DFT results

Compound	Space group	System	Theory	Remark	Result	experiment
Cu2NbPN4	Pc	-	HSE06	-	calculated smallest direct band-gap energy Eg,dir 2.32 eV	-
delafossite AgInO2	R-3m	-	HSE06	-	calculated smallest direct band-gap energy Eg,dir 2.56 eV	smallest direct gap 3.0 eV (3-layer polytype, powder, diffuse reflectance)
tetragonal HoScO2Br2	P4mm	-	r²SCAN+rVV10	4f levels left out	calculated smallest direct band-gap energy Eg,dir 4.31 eV	-
rhombohedral Cs3Cu3Sb2	R-3m	-	HSE06	-	calculated smallest direct band-gap energy Eg,dir 1.94 eV; crystallographic density Dx 4.81 g/cm^3; energy above the lowest-energy combination of other phases 5 meV per atom	-
orthorhombic SrZrSe3	Pnma	-	PBE	-	calculated smallest direct band-gap energy Eg,dir 0.18 eV	-
orthorhombic Cu2ZnGeTe4	Pmn2_1	-	HSE06	-	calculated smallest direct band-gap energy Eg,dir 0.65 eV	-
defect chalcopyrite ZnGa2S4	I-4	-	HSE06	-	calculated smallest direct band-gap energy Eg,dir 3.46 eV	-
Ra3SrTe4	Pm-3m	-	HSE06	-	calculated smallest direct band-gap energy Eg,dir 2.54 eV	-
triclinic LiV4O8	P1	-	r²SCAN+U	-	calculated smallest direct band-gap energy Eg,dir 0.41 eV	-
tetragonal CsLiMgTe2	I-4m2	-	HSEsol	-	calculated smallest direct band-gap energy Eg,dir 3.25 eV; crystallographic density Dx 4.26 g/cm^3; energy above the lowest-energy combination of other phases -37 meV per atom	-
BaCuTeF	P4/nmm	-	HSE06	-	calculated smallest direct band-gap energy Eg,dir 1.90 eV	band gap 2.3 eV
BaLu2ZnO5	Pmmn	-	HSE06	-	calculated smallest direct band-gap energy Eg,dir 4.56 eV	-
orthorhombic Na2VTeO6	Ima2	-	HSE06	-	calculated smallest direct band-gap energy Eg,dir 3.21 eV	-
monoclinic Mg3PoSe2	Cc	-	HSE06	-	calculated smallest direct band-gap energy Eg,dir 2.51 eV	-
orthorhombic Sr3TiO5	Immm	spin-unpolarized	r²SCAN+U+rVV10	-	calculated smallest direct band-gap energy Eg,dir 3.34 eV	-
tetragonal Y2O2Te	I4/mmm	-	HSE06	-	calculated smallest direct band-gap energy Eg,dir 3.07 eV	-
monoclinic ordered AuI0.75Br0.25	Cm	-	r²SCAN+rVV10	-	calculated smallest direct band-gap energy Eg,dir 2.20 eV	-
orthorhombic CrCl2F	Immm	-	r²SCAN+U	-	calculated smallest direct band-gap energy Eg,dir 2.66 eV	-
ZnAl2SiP4	Pc	-	HSE06	-	calculated smallest direct band-gap energy Eg,dir 2.26 eV	-
orthorhombic K2HgBr4	Pbam	-	HSE06	-	calculated smallest direct band-gap energy Eg,dir 3.18 eV	-
hexagonal NaAlSiO4	P-6	-	HSE06	-	calculated smallest direct band-gap energy Eg,dir 6.96 eV	-
rhombohedral SrHgO2	R-3m	-	HSEsol	-	calculated smallest direct band-gap energy Eg,dir 4.12 eV; crystallographic density Dx 6.77 g/cm^3; energy above the lowest-energy combination of other phases -168 meV per atom	-
monoclinic BaZr(BO3)2	P2_1/m	-	HSE06	-	calculated smallest direct band-gap energy Eg,dir 5.10 eV	-
monoclinic Cu2ZnGa2S5	C2	-	HSE06	-	calculated smallest direct band-gap energy Eg,dir 2.16 eV	-
orthorhombic Sr2SmAlO5	Fmmm	-	HSE06	4f levels left out	calculated smallest direct band-gap energy Eg,dir 4.96 eV	-
wurtzite ZnS	P6_3mc	-	HSE06	-	calculated smallest direct band-gap energy Eg,dir 3.44 eV	band gap 3.91 eV (2H, 2 K, gap at Gamma)
hexagonal Cs2CuInCl6	P6_3mc	-	HSE06	-	calculated smallest direct band-gap energy Eg,dir 2.44 eV	-
tetragonal NaPH2	P4_2/mnm	-	HSE06	-	calculated smallest direct band-gap energy Eg,dir 2.82 eV	-
Na2GeVO5	P4/nmm	-	r²SCAN+U	-	calculated smallest direct band-gap energy Eg,dir 2.17 eV	-
trigonal BaAg2S2	P-3m1	-	HSE06	-	calculated smallest direct band-gap energy Eg,dir 2.00 eV	-
orthorhombic Na6Cd2S5	Imm2	-	r2SCAN	-	calculated smallest direct band-gap energy Eg,dir 2.38 eV	-
monoclinic CdFe2F6	C2/c	-	HSE06	-	calculated smallest direct band-gap energy Eg,dir 2.76 eV	-